DFT results

CdZnSe2 in P-4m2 by GGA-PBEsol -> relative energy E_rel (reference: P3m1 structure) -14.76 meV per atom
delta-TaN in Fm-3m by PET-OMat-S (machine-learned potential) -> frequency of the highest optical mode at Γ in the computed cell 410.1 cm^-1
CsCl-type AuCs, uniaxial strain ∥ [001]: -1.2% by HSE06@PBE -> computed energy band gap 1.2 eV [observed: unstrained AuCs (Pm-3m): band gap = 2.5 eV]
HfTeSe in P3m1, #156, in the PdTeSe lattice by PBE+D3(BJ) -> density of states within about 0.2 eV of the Fermi energy 0.287 states/eV per atom, mean Fermi speed 4.908 10⁵ m/s
PtS2 in P-3m1, +1.6% biaxial strain in the (0001) plane, other dimensions held by GFN1-xTB (tight binding) (remark: without LO-TO splitting) -> highest-frequency Γ mode without LO–TO splitting 274 cm^-1 [observed: PtS2 (P-3m1): highest zone-centre phonon = 343 cm⁻¹ (film, Raman)]
ordered Ga0.2Al0.8Sb in I-4, #82 by GGA-PBE -> cell volume per atom 30 Å3/atom
Mo3NaSe3 in P6_3/m, #176, biaxially strained by -1.5% in the (11-20) plane, cell otherwise fixed by SevenNet-0 (machine-learned potential) -> energy relative to the unstrained structure 3.646 meV per atom, direction-averaged in-plane stress σip (positive for tension) -1.837 GPa
NiPtCo2Si4 in Pm, #6 by MACE-MPA-0 (machine-learned potential) -> min. optical phonon freq. at Γ (imag. as negative) 100.4 cm^-1
TiWO5 in Pmn21, -1.6% biaxial strain in the (001) plane by PET-OMat-S (machine-learned potential) -> energy relative to the unstrained structure 8.291 meV per atom, direction-averaged in-plane stress σip (positive for tension) -6.447 GPa
ordered Mg0.5Zn0.5O in R-3m, #166 by rigid-ion Morse (force field) -> relative energy vs. C2/m ordering -0.608 meV per atom
Na4PbO4 in P-1 by GGA-PBEsol (remark: doubtful) -> reciprocal of the direction-averaged inverse hole effective mass 1.547 m_e
pseudobrookite-type Ti2MgO5, +1% biaxial strain parallel to (001) by GGA-PBE -> energy relative to the unstrained structure 2.444 meV per atom, direction-averaged in-plane stress σip (positive for tension) 3.399 GPa
CuPt-ordered GaP0.5As0.5, uniaxial strain ∥ [11-20]: +1.5% by GW (G0W0 from PBE) -> computed energy band gap 1.4 eV [observed: unstrained GaP0.5As0.5 (alloy, F-43m): band gap = 2.0 eV (300 K)]
10H-ZnS, +0.8% biaxial strain parallel to (10-10) by GGA-PBEsol -> c lattice constant 31.20 Å, density 4.167 g cm⁻³, nearest-neighbor distance averaged over all atoms 2.323 Å, shortest Zn–neighbor distance in the first coordination shell 2.323 Å, longest Zn bond length in the first coordination shell 2.335 Å, lattice strain perpendicular to the (10-10) planes -0.644 % [observed: unstrained ZnS (wurtzite 10H, P63mc): a = 3.824, c = 31.2 Å; unstrained ZnS (wurtzite, P63mc): density = 4.1 g/cm³ (synthetic)]
tetragonal WB, uniaxial strain ∥ [110]: -2% by r2SCAN meta-GGA -> average transverse strain 0.476 %
rock-salt MgTe, +1% biaxial strain parallel to (001) by GW (G0W0 from PBE) -> computed smallest valence-to-conduction band gap at the same k-point 3.042 eV [observed: unstrained MgTe (F-43m): band gap = 3.5 eV (quoted in the Experimental column of Table 1)]
Ba2ZrSnO6 in P4/mmm, +2% uniaxial strain along [110], other dimensions held by MACE-MPA-0 (machine-learned potential) -> energy relative to the unstrained structure 4.548 meV per atom, axial stress under uniaxial loading (tensile positive) 4.661 GPa
In4AlN5 in C2/m, +2% biaxial strain in the (001) plane by GGA-PBEsol -> electron effective mass m* 0.09 m_e
LiAsF6 in R-3, -3% uniaxial strain along [11-20], other dimensions held by PBE0@PBE -> computed energy band gap 8.4 eV
MgCd2S3 in P3m1, #156, +2.4% biaxial strain parallel to (0001) by PET-OMat-S (machine-learned potential) -> energy relative to the unstrained structure 8.307 meV per atom, direction-averaged in-plane stress σip (positive for tension) 2.164 GPa
Ni6PtCoSi4 in Pm, #6, uniaxial strain ∥ [010]: -0.8% by GGA-PBE -> cell volume per atom 12 Å3/atom
Mo4GaTe8 in F-43m, +1% biaxial strain in the (001) plane by PET-OMat-S (machine-learned potential) -> cell volume per atom 26 Å3/atom
GeSb2SeTe3, 2D sheet, +0.5% uniaxial strain along the shortest lattice vector by DFT-LDA (remark: doubtful: the k-points may have missed a band edge, or a crossing of bands) -> IP 5.3 eV
Li5ClBr4 in I4/mmm by r2SCAN meta-GGA -> reciprocal of the direction-averaged inverse hole effective mass 1.323 m_e